Computed values

Calculations on ZrO<sub>2</sub> (polar orthorhombic Pca2₁) doped with Dy on 12.5% of the cation sublattice and charge-balanced by vacancies on 3.12% of O sites (stress-free, one quasi-random Zr28Dy4O62 cell) with LDA (remark: not checked against measurements; a more distorted form of the stress-free polar phase is lower) yield an a-axis length of 5.224 angstrom, a unit-cell dimension along the b axis of 5.058 angstrom and a c of 5.104 angstrom.
Calculations on wurtzite AlN with B on 16.7% of the cation sites ((0001) film at +2% biaxial strain, one quasi-random Al40B8N48 cell) with r2SCAN+rVV10 (remark: not checked against measurements) yield an a-axis length of 3.079 angstrom and a c of 4.784 angstrom.
Calculations on Pca2₁ HfO<sub>2</sub> with 12.5% La on cation sites and 6.25% F on anion sites (stress-free, one quasi-random Hf28La4O60F4 cell) with LDA (remark: not checked against measurements) yield an a-axis length of 5.246 angstrom, a unit-cell dimension along the b axis of 5.053 angstrom and a c of 5.107 angstrom.
Calculations on Ca/Ta co-substituted AlN in the layered hexagonal phase, kept flat, with cation-site fractions of 25% and 12.5%, respectively (stress-free, one quasi-random Al30Ca12Ta6N48 cell) with r2SCAN (remark: not checked against measurements) yield an a-axis length of 3.549 angstrom and a c of 4.341 angstrom.
In experiments on Au3Cd5 (I4/mcm), a = 10.728, c = 5.352 Å (diffraction). Calculations on Au<sub>3</sub>Cd<sub>5</sub> (space group I4/mcm) with r2SCAN yield a unit cell dimension a of 10.800 angstrom and a lattice constant c of 5.427 angstrom.
Calculations on wurtzite GaN with Y on 16.7% of the cation sites ((0001) film at +2% biaxial strain, one quasi-random Ga40Y8N48 cell) with LDA (remark: not checked against measurements) yield an a-axis length of 3.322 angstrom and a c of 5.117 angstrom.
With r2SCAN+rVV10, we obtain for Sc-doped zinc-blende AlN (4.17% of cations replaced) (stress-free, one quasi-random Al46Sc2N48 cell) an a-axis length of 4.386 angstrom.
Calculations on anatase TiO2 with 1 Be for Ti and 1 interstitial Be in 16 formula units (lowest arrangement found, stress-free, space group P1, the ideal anatase cell's axes a ≤ b) with PBEsol (remark: not checked against measurements) yield a unit-cell dimension a of 3.772 angstrom, a length of lattice vector b of 3.775 angstrom, a lattice constant c of 9.542 angstrom, a V/f.u. of 33.97 Å3 and a maximum absolute deviation of the lattice angles α, β, γ from 90° of 0.2 deg.
Calculations on perovskite-phase SrZrO<sub>3</sub> ((111) film at +2% biaxial strain, space group P21/c, pseudocubic axes a ≤ b ≤ c) with r2SCAN+rVV10 (remark: not checked against measurements) yield a unit-cell dimension a of 4.131 angstrom, a length of lattice vector b of 4.131 angstrom, a lattice constant c of 4.139 angstrom, a V/f.u. of 70.57 Å3, a mean octahedron–anion–octahedron bond angle of 156.3 deg and a maximum absolute deviation of the lattice angles α, β, γ from 90° of 1.4 deg.
Calculations on zincblende Zn<sub>0.67</sub>Mg<sub>0.33</sub>O with 2.08% Ti and 2.08% charge-compensating vacancies on the cation sublattice (stress-free, one quasi-random Zn30Mg16TiO48 cell) with LDA (remark: not checked against measurements) yield an a-axis length of 4.502 angstrom.
Calculations on rutile TiO2 with 1 Ca for Ti and 1 O vacancy in 12 formula units (lowest arrangement found, stress-free, space group P1, the ideal rutile cell's axes a ≤ b) with PBEsol (remark: not checked against measurements; the rutile cell is partly reconstructed; the rutile cell can't hold a distortion that may lower it) yield a unit-cell dimension a of 4.623 angstrom, a length of lattice vector b of 4.626 angstrom, a lattice constant c of 2.958 angstrom, a V/f.u. of 31.62 Å3 and a maximum absolute deviation of the lattice angles α, β, γ from 90° of 1.0 deg.
Calculations on layered hexagonal (held flat) Al0.67Sc0.33N with B on 8.33% of the cation sites (clamped to the wurtzite phase's (0001) plane at 0% biaxial strain, one quasi-random Al28Sc16B4N48 cell) with r2SCAN+rVV10 (remark: not checked against measurements) yield an a-axis length of 3.245 angstrom and a c of 4.603 angstrom.
Calculations on AlN:Sc (8.33 cat%), layered hexagonal structure with the layers fixed flat (clamped to the wurtzite phase's (0001) plane at -2% biaxial strain, one quasi-random Al44Sc4N48 cell) with r2SCAN+rVV10 (remark: not checked against measurements) yield an a-axis length of 3.079 angstrom and a c of 4.530 angstrom.
With PBEsol, we obtain for rock salt-type AlN:Ca,Ti (16.7% Ca, 16.7% Ti, relative to all cations) (stress-free, one quasi-random Al32Ca8Ti8N48 cell) (remark: not checked against measurements) an a-axis length of 4.231 angstrom.
With r2SCAN+rVV10, we obtain for the 180° domain wall on (010) in polar orthorhombic (Pca21) Hf0.944Ti0.056O2 (with the tetragonal pattern kept and the polar layers in register, one random arrangement of 216 sites) a cell length a (monodomain) of 5.222 angstrom, a lattice constant b (of a single domain) of 5.001 Å and a c (single domain) of 5.031 angstrom.
Calculations on Ti-site co-substituted SrTiO<sub>3</sub> perovskite (1 Al + 1 Nb, 4-f.u. cell) (lowest arrangement found, stress-free, space group P4/m, pseudocubic axes a ≤ b ≤ c) with r2SCAN+rVV10 (remark: not checked against measurements) yield a unit-cell dimension a of 3.874 angstrom, a length of lattice vector b of 3.874 angstrom, a lattice constant c of 3.917 angstrom, a V/f.u. of 58.79 Å3 and a mean octahedron–anion–octahedron bond angle of 172.6 deg.
Calculations on wurtzite AlN with Be on 6.25% of the cation sites and compensating vacancies on 2.08% of the N sites (stress-free, one quasi-random Al45Be3N47 cell) with r2SCAN (remark: not checked against measurements) yield an a-axis length of 3.104 angstrom and a c of 4.957 angstrom.
With PBEsol, we obtain for a rutile cell of 8 TiO<sub>2</sub> formula units in which 1 Mg and 2 Ta occupy Ti sites (lowest arrangement found, stress-free, space group Imm2, the ideal rutile cell's axes a ≤ b) (remark: not checked against measurements) a unit-cell dimension a of 4.645 angstrom, a length of lattice vector b of 4.645 angstrom, a lattice constant c of 2.989 angstrom, a V/f.u. of 32.25 Å3 and a maximum absolute deviation of the lattice angles α, β, γ from 90° of 0.1 deg.
With PBEsol, we obtain for Mg/V co-substituted AlN in the layered hexagonal phase, kept flat, with cation-site fractions of 4.17% and 2.08%, respectively (stress-free, one quasi-random Al45Mg2VN48 cell) (remark: not checked against measurements) an a-axis length of 3.311 angstrom and a c of 4.154 angstrom.
With PBEsol, we obtain for silicon-doped rocksalt Al<sub>0.75</sub>Sc<sub>0.25</sub>N, dopant site fraction 18.8%, compensating cation-vacancy site fraction 6.25% (stress-free, one quasi-random Al24Sc12Si9N48 cell) (remark: not checked against measurements) an a-axis length of 4.159 angstrom.
With LDA, we obtain for Mg-doped zincblende Al<sub>0.75</sub>Sc<sub>0.25</sub>N (18.8% cation substitution) with charge-compensating vacancies on 6.25% of the N sites (stress-free, one quasi-random Al27Sc12Mg9N45 cell) (remark: not checked against measurements) an a-axis length of 4.545 angstrom.
As measured, Zr2Ni2Sn (P4/mbm) has a = 7.066, c = 3.414 Å (diffraction). With r2SCAN, we obtain for Zr<sub>2</sub>Ni<sub>2</sub>Sn (space group P4/mbm) a unit cell dimension a of 7.078 angstrom and a lattice constant c of 3.409 angstrom.
With r2SCAN+rVV10, we obtain for polar orthorhombic (Pca21) Hf0.5Zr0.5O2 with Sn on 18.8% of the cation sites (stress-free, one quasi-random Hf13Zr13Sn6O64 cell) (remark: not checked against measurements) an a-axis length of 5.279 angstrom, a unit-cell dimension along the b axis of 5.027 angstrom and a c of 5.072 angstrom.
Calculations on Ge-doped polar orthorhombic Hf<sub>0.5</sub>Zr<sub>0.5</sub>O<sub>2</sub> (Pca2₁) with Ge on 6.25% of cation sites ((111) film at -1% biaxial strain, one quasi-random Hf15Zr15Ge2O64 cell) with LDA (remark: not checked against measurements) yield an a-axis length of 5.197 angstrom, a unit-cell dimension along the b axis of 4.952 angstrom and a c of 4.981 angstrom.